{"compound": "Ca4GdO(BO3)3", "space_group": "Cm", "method": "HSE06", "unit-cell parameter a [angstrom]": 8.090, "lattice constant b [angstrom]": 16.032, "lattice constant c [angstrom]": 3.559, "unit-cell angle β [°]": 101.35, "lab value": "a = 8.105, b = 16.032, c = 3.56 Å (295 K, powder XRD, on the paper's own axes)"}